Simulation summary

As measured, Li3Sb (α, Na3As type, P63/mmc) at ambient pressure has a band gap of 1.0 eV (thermal gap, approximate). HSE06@PBE predicts that α-Li3Sb (at 4.5 GPa) has a calculated E_gap of 0.69 eV.
PBE gives TaNbP2 in P3m1 a calculated E_gap of 0.00 eV.
PBEsol gives ordered Ga0.4Al0.6 in Immm, No. 71 a calculated E_gap of 0.00 eV.
In the lab, unstrained SiO2 (phase not stated) shows a band gap of 9.0 eV (300 K). HSE06@PBE gives SiO2 in Fddd, No. 70 (+3.6% uniaxial strain along [001]) a calculated E_gap of 7.43 eV.
GW (G0W0 from PBE) predicts that LuTaO4 in P-4m2, No. 115 (at 9 GPa) (remark: doubtful) has a calculated E_gap of 2.23 eV.
r2SCAN+D3(BJ) predicts that ordered CdS0.5Te0.5 in P3m1, No. 156 (+4.5% biaxial strain in the (0001) plane) has a calculated E_gap of 0.65 eV.
PBE predicts that Mn2ZnAl in P4/mmm, No. 123 (+0.8% uniaxial strain along [001]) has a calculated E_gap of 0.00 eV.
LAK predicts that Li2ZnTiH8 in P-1, No. 2 has a calculated E_gap of 1.80 eV.
r2SCAN gives CeCdCuO4 in I4mm, No. 107 (+0.5% uniaxial strain along [110]) a calculated E_gap of 0.00 eV.
When In0.5Ga0.5As (alloy) is measured, the band gap is 0.8 eV (polycrystal, 100 K, direct, n = 5e16 to 2.5e18 cm-3, photoconductivity). PW91 predicts that ordered In0.5Ga0.5As in P4/mmm, No. 123 has a calculated E_gap of 0.00 eV.
LDA predicts that BiSbSeTe2 in Cm, No. 8 has a calculated E_gap of 0.17 eV.
When HfO2 (amorphous) at ambient pressure is measured, the band gap is 5.7 eV (electron energy loss spectroscopy). HSE06@PBE gives anatase HfO2 (at 9 GPa) a calculated E_gap of 6.30 eV.
When CuCNS (R3m) is measured, the optical gap is 3.6 eV (β, p-type, absorption edge at 345 nm, diffuse reflectance). B3LYP predicts that 3R beta-CuCNS in R3m has a calculated E_gap of 3.70 eV.
PBEsol gives HgZrTa2O8 in Cm, No. 8 a calculated E_gap of 1.66 eV.
HSE06 predicts that cubic perovskite RbCdCl3 has a calculated E_gap of 2.72 eV.
Measurements on W0.5Mo0.5Se2 (monolayer, P63/mmc) find an optical gap of 1.63 eV (monolayer, 12 K, photoluminescence). HSE06 gives ordered W0.5Mo0.5Se2 in P-6m2, No. 187 (+3.6% biaxial strain in the (0001) plane) a calculated E_gap of 0.88 eV.
PBEsol gives Sr2HfPbO6 in P4/mmm a calculated E_gap of 0.71 eV.
HSE06@PBE gives ordered Sn0.5Ge0.5O2 in Pmn2_1, No. 31 (+3.38% shear strain between [001] and [100]) a calculated E_gap of 2.36 eV.
HSE06+D3(BJ) gives Hf3Ge3N8 in R-3m a calculated E_gap of 0.57 eV.
HSE03 predicts that a two-dimensional (2D) nanosheet of CrNbS4 (remark: not the ground state) has a calculated E_gap of 0.00 eV.
PW91 predicts that BaCu2PCl in I4mm has a calculated E_gap of 0.00 eV.
PBEsol gives PtFeNi6 in Fm-3m (+1.5% biaxial strain in the (001) plane) a calculated E_gap of 0.00 eV.
HSE06 gives CdHgTe2 in P3m1 (+1.5% biaxial strain in the (0001) plane) a calculated E_gap of 0.29 eV.
HSE06@PBE predicts that ordered W0.75Mo0.25Te2 in P-6m2, No. 187 (+1.2% uniaxial strain along [11-20]) has a calculated E_gap of 1.11 eV.
HSE06 gives YAl3Ga2N6 in P3m1, No. 156 (-3.6% biaxial strain in the (0001) plane) (remark: doubtful: the step to a band edge, which was taken from another method's bands, may not hold here) a calculated E_gap of 0.83 eV.
PBE+D3(BJ) predicts that BrF3 in Cmc21 has a calculated E_gap of 2.06 eV.
PBE predicts that ordered Ge0.75Sn0.25 in P-4m2, No. 115 (+1.2% uniaxial strain along [110]) has a calculated E_gap of 0.00 eV.
HSE06 gives a two-dimensional (2D) nanosheet of InSb3Te6 a calculated E_gap of 0.61 eV.
HSE06 gives TiAlO3 in R3c, No. 161 a calculated E_gap of 0.00 eV.
PBE gives LiOsO3 in R-3c, No. 167 (+3% biaxial strain in the (10-10) plane) a calculated E_gap of 0.00 eV.
r2SCANh gives MnSe2O6 in P2_1/c, No. 14 (+3% uniaxial strain along [001], other dimensions held) a calculated E_gap of 2.60 eV.
optB88-vdW predicts that Au3Zn in Pm-3m has a calculated E_gap of 0.00 eV.